Simulation summary

Crystal; Symmetry; System; Theory; Remark; Result; experiment
ZnPdLa2O6; R-3; -; HSE06; -; "theoretical smallest direct gap 3.151 eV; hole mass (harmonic mean over directions) 2.559 m_e"; -
Ge2Te5; C2/m; -; M11; doubtful; theoretical smallest direct gap 3.768 eV; -
Pt2SbN3; P21; -; HSE06; doubtful; theoretical smallest direct gap 0.565 eV; -
delafossite CuYO2; R-3m; +1% biaxial strain parallel to (0001); HSE06; -; "theoretical smallest direct gap 4.047 eV; hole mass (harmonic mean over directions) 2.608 m_e; energy relative to the unstrained cell 1.643 meV/atom; mean in-plane stress, positive in tension 2.017 GPa"; -
1T-platinum disulphide; -; shear strain of +6.75% between the [11-20] and [0001] directions; HSE06+D3; -; "theoretical smallest direct gap 1.496 eV; energy relative to the unstrained cell 5.961 meV/atom; shear stress 1.534 GPa"; -
LiHg2AlSe4; I-4; -; HSE06; -; "theoretical smallest direct gap 1.831 eV; shear modulus (Hill average) 18.21 GPa; Young's modulus (Hill average) 48.04 GPa; elastic constant C11 59.63 GPa; elastic constant C12 38.21 GPa; elastic constant C13 35.98 GPa"; -
YCaNa3Te4; P-43m; -; r2SCAN; -; theoretical smallest direct gap 2.821 eV; -
NbZnLaPbO6; R3; -; r2SCAN; -; theoretical smallest direct gap 3.600 eV; -
HfY2O5; Cmcm; +2.4% biaxial strain in (001), no Poisson relaxation; PBEsol; -; theoretical smallest direct gap 4.150 eV; -
ScKSiSe2S2; P21; in the KYSiSe2S2 lattice; HSE06; -; "theoretical smallest direct gap 2.972 eV; hole mass (harmonic mean over directions) 1.401 m_e"; -
VRbN2; Fd-3m; -; SG4; -; theoretical smallest direct gap 0.586 eV; -
Cs3MoO3Br3; R3; -; WC; -; theoretical smallest direct gap 2.779 eV; -
Al2Ga6Se5S3; P3m1; at 4 GPa; evGW0@r2SCAN; -; theoretical smallest direct gap 2.862 eV; -
Lu6O6SeS2; P-31m; -; r2SCAN50; -; theoretical smallest direct gap 6.394 eV; -
ZrSe3 (zirconium triselenide); -; freestanding sheet, biaxial in-plane strain ε = +4.8%; r2SCAN; -; theoretical smallest direct gap 1.292 eV; -
C16H8Br2N2O2; P21/c; -; HISS; -; "theoretical smallest direct gap 1.891 eV; hole mass (harmonic mean over directions) 5.420 m_e"; C16H8Br2N2O2 (P21/c): optical gap 1.7 eV (film, UV-vis absorption edge)